Ru2GeSi in P4/mmm, +1% biaxial strain in the (110) plane by PBEsol => calculated VBM–CBM gap 0.00 eV; vs experiment: unstrained RuSi0.5Ge0.5 (alloy, P213): band gap = 0.2 eV (electrical transport)
BN in Fmm2 by LDA => calculated VBM–CBM gap 3.22 eV; vs experiment: BN (phase not stated): band gap = 5.9 eV (298 K)
Sn3Pb3Si2 in Pmm2 by PBEsol => calculated VBM–CBM gap 0.00 eV
KNiPS4 in P42/mnm, +3% biaxial strain in the (001) plane, other dimensions held by TPSS => calculated VBM–CBM gap 0.99 eV
pyrochlore Y2Hf2O7 in Fd-3m, at 4 GPa by HSE06@PBE => calculated VBM–CBM gap 4.88 eV
TaVN2 in P-6 by AM05 => calculated VBM–CBM gap 0.00 eV
Na2PtO6 in R-3, at 3 GPa by HSE06@PBE => calculated VBM–CBM gap 2.98 eV
Zr4Si3Ge in P2/m, on the lattice of Ti4Si3Ge by PBEsol => calculated VBM–CBM gap 0.00 eV